Simulation summary

Task: estimate the RPBE result for Ta3MoC2 [No. 156].
Answer: mean atomic volume 13.8 Å³ per atom

Q: What does DFT-LDA give for Cu3Au-type Pt3In?
A: The mean atomic volume is 15.5 Å³ per atom.
In experiments on it, the volume is 15.86 Å³/atom (diffraction).

Task: estimate the GGA-PBE result for aluminium.
Answer: mean atomic volume 16.4 Å³ per atom
Experiment gives it a volume of 16.60 Å³/atom (diffraction).

Task: estimate the GGA-PBEsol result for cubic Laves phase LaRh2.
Answer: mean atomic volume 18.1 Å³ per atom
Experiment gives LaRh2 (Fd-3m) a volume of 18.49 Å³/atom (diffraction).

Task: estimate the GGA-PBEsol result for sodium monoxide [No. 225].
Answer: mean atomic volume 14.2 Å³ per atom
Measurements on Na2O (Fm-3m) find a volume of 14.25 Å³/atom (diffraction).

Q: What does GGA-PBEsol give for NaN3 [R-3m] (+3% uniaxial strain along [0001])?
A: The mean atomic volume is 14.6 Å³ per atom.

Task: estimate the EAM (force field) result for body-centered cubic elemental sodium ((110) plane strained biaxially by -1%).
Answer: mean atomic volume 39.0 Å³ per atom
When unstrained Na (Im-3m) is measured, the volume is 37.71 Å³/atom (5 K, diffraction).

Q: What does DFT-LDA give for RuO2 [P42/mnm] (+1% uniaxial strain along [001])?
A: The mean atomic volume is 10.1 Å³ per atom.
Experiment gives unstrained RuO2 (P42/mnm) a volume of 10.46 Å³/atom (diffraction).